K₂ZnS₂ in Ibam; hybrid DFT (HSE06); calculated least direct gap: 3.82 eV; vs measured: band gap = 3.9 eV (powder, diffuse reflectance)
ordered Rb₀.₅K₀.₅Se in P-62m; hybrid DFT (HSE06); calculated least direct gap: 2.19 eV; calculated band gap with spin-orbit coupling: 1.72 eV
KSnP in R3m; HSE06+D3; calculated least direct gap: 1.85 eV; density: 3.77 g/cm³
CuAl2AsSe2 in I-4m2; hybrid DFT (HSE06); calculated least direct gap: 1.83 eV; density: 4.36 g/cm³; energy above competing phases: 15 meV/atom
Cu2Ga2Al4TeS9 in P1; hybrid DFT (HSE06); calculated least direct gap: 2.72 eV; calculated band gap with spin-orbit coupling: 2.71 eV
ZrTa₂O₇ in Cm; hybrid DFT (HSE06); calculated least direct gap: 4.65 eV; calculated band gap with spin-orbit coupling: 4.44 eV
MnTiO₄ in P2₁/c; hybrid DFT (HSE06); calculated least direct gap: 2.46 eV; density: 4.76 g/cm³; energy above competing phases: 31 meV/atom
NbO(AsO4) in Pnma; hybrid DFT (HSE06); calculated least direct gap: 5.13 eV
TlIn2GaO5 in P63/mmc; hybrid DFT (HSE06); calculated least direct gap: 2.58 eV
Sr₂ZrGe₄O₁₂ in P4/nbm; hybrid DFT (HSE06); calculated least direct gap: 4.95 eV; calculated band gap with spin-orbit coupling: 4.93 eV
ordered Sc₀.₇₅Al₀.₂₅N in R-3m; hybrid DFT (HSE06); calculated least direct gap: 2.66 eV; density: 4.30 g/cm³; energy above competing phases: 104 meV/atom
Rb₂SnO₃ in Cmcm; hybrid DFT (HSE06); calculated least direct gap: 3.94 eV; calculated band gap with spin-orbit coupling: 3.94 eV; density: 4.84 g/cm³; energy above competing phases: -39 meV/atom
LaTaO₄ in P2₁; HSEsol; calculated least direct gap: 4.95 eV; density: 7.95 g/cm³; energy above competing phases: -52 meV/atom
SrMg₅P₄ in P-3m1; hybrid DFT (HSE06); calculated least direct gap: 2.64 eV; calculated band gap with spin-orbit coupling: 1.88 eV; density: 2.61 g/cm³; energy above competing phases: 22 meV/atom
Bi₃Ge₅PoO₁₅(BO₃) in P1; r2SCANh; calculated least direct gap: 4.35 eV; density: 6.03 g/cm³; energy above competing phases: 52 meV/atom
Sn2O3 in R-3; hybrid DFT (HSE06); calculated least direct gap: 3.50 eV; calculated band gap with spin-orbit coupling: 3.20 eV
CaSnN₂ in Pna2₁; hybrid DFT (HSE06); calculated least direct gap: 2.48 eV; calculated band gap with spin-orbit coupling: 2.49 eV; vs measured: CaSnN2 (R-3m): band gap = 2.3 eV (UV-vis diffuse reflectance)
Rb₃W₂O₈ in C2/m; hybrid DFT (HSE06); calculated least direct gap: 2.64 eV
CuGa₂Al(NH₃)Se₅ in Pmn2₁; hybrid DFT (HSE06); calculated least direct gap: 0.53 eV
Y₂(SO₄)₃ in R-3c; hybrid DFT (HSE06); calculated least direct gap: 7.78 eV
Ca₂SnO₄ in Pbam; HSEsol; calculated least direct gap: 4.67 eV; calculated band gap with spin-orbit coupling: 4.58 eV; density: 4.92 g/cm³; energy above competing phases: -26 meV/atom; vs measured: band gap = 5.05 eV
NiSe₂O₇ in P-1; r2SCAN+U+rVV10; calculated least direct gap: 3.31 eV; calculated band gap with spin-orbit coupling: 3.23 eV
MgZnPN₃ in Cc; hybrid DFT (HSE06); calculated least direct gap: 5.55 eV
RbNdO₂ in R-3m; hybrid DFT (HSE06) (remark: 4f levels left out); calculated least direct gap: 4.90 eV; calculated band gap with spin-orbit coupling: 4.79 eV
LuAlO₃ in Ia-3; hybrid DFT (HSE06); calculated least direct gap: 6.39 eV; calculated band gap with spin-orbit coupling: 6.20 eV
MnO₂ in Pbca; r2SCANh; calculated least direct gap: 2.03 eV; density: 5.08 g/cm³; energy above competing phases: 45 meV/atom; vs measured: MnO2 (pyrolusite (β), P42/mnm): density = 5.118 g/cm³ (298 K); MnO2 (β, P42/mnm): band gap = 0.26 eV
π-SnSe in P213; hybrid DFT (HSE06); calculated least direct gap: 1.63 eV; calculated band gap with spin-orbit coupling: 1.55 eV; vs measured: SnSe (cubic pi-SnS type, 64 atoms per cell, P213): band gap = 1.28 eV (nanostructure, UV-vis-NIR absorption); SnSe (orthorhombic layered Pmcn, Pnma): smallest direct gap = 1.05 eV (300 K, polarised white-light reflection/transmission)
NaTaN₂ in Pna2₁; hybrid DFT (HSE06); calculated least direct gap: 4.09 eV
InGa₂O₃N in C2/m; hybrid DFT (HSE06); calculated least direct gap: 3.08 eV; calculated band gap with spin-orbit coupling: 2.78 eV; density: 6.49 g/cm³; energy above competing phases: 30 meV/atom
Cs2MgHg2S4 in Ibam; hybrid DFT (HSE06); calculated least direct gap: 3.45 eV
NaGaSi₂O₆ in Pbcn; hybrid DFT (HSE06); calculated least direct gap: 6.37 eV
La2MgTiO6 in P21/c; hybrid DFT (HSE06); calculated least direct gap: 4.94 eV